crystal, space group, method, K_0 [GPa], measured
potassium copper hafnium selenide KCuHfSe₃, Cmcm, r2SCAN, 38, -
Be₃Al₂Ge₃As₈, I4̄3m, PBEsol, 72, -
Ca₅Ir₂ICl, Aea2, r2SCAN, 25, -
Li₂Ba₃B₁₂Se₃, P4̄m2, r2SCAN, 64, -
intermetallic CsPt₂Sn, P6₃/mmc, r2SCAN, 47, -
FeAsP, P2₁2₁2₁, r2SCAN, 167, -
calcium gadolinium tantalum oxide Ca₂GdTaO₆, P2₁, r2SCAN, 142, -
NiCu2Be3, P-3m1, r2SCAN, 167, -
intermetallic FePt, Pmma, r2SCAN, 212, "FePt (L1_0 tetragonal, P4/mmm): bulk modulus = 231 GPa (300 K, high-pressure synchrotron powder XRD)"
Pt3Ag2Au4, C2/m, r2SCAN+rVV10, 191, -
intermetallic Hf₂CuAu₂, I4/mmm, r2SCAN, 155, -
Ta₃₅AgTe₅Se₅, P2, r2SCAN+rVV10, 95, -
Sn₃GeO₈, Cmmm, r2SCAN, 216, -
Zr3Pt3Sb4, I-43d, r2SCAN, 136, -
tantalum niobium nitride TaNb₂N₃, P6̄m2, r2SCAN, 342, -
Rb2HgSe2, C2/m, r2SCAN+rVV10, 11, -
Hf₃ZrC₃N, Pm3̄m, r2SCAN, 253, -
lead tin telluride Pb₃SnTe₄, Pm3̄m, r2SCAN+rVV10, 45, -
nickel aluminum sulfide NiAl₂S₄, P3̄m1, r2SCAN+rVV10, 45, -
TlHf4Te5, P-6m2, r2SCAN+rVV10, 72, -
Tm₆YP₃S₆, P3̄1m, r2SCAN, 65, -
CuVMoO₅(TeO₃), P2₁/c, r2SCAN, 29, -
Mo2SnB2, I-4m2, r2SCAN, 136, -
lithium tantalum niobium oxide Li₂TaNbO₄, Pm, r2SCAN+rVV10, 148, -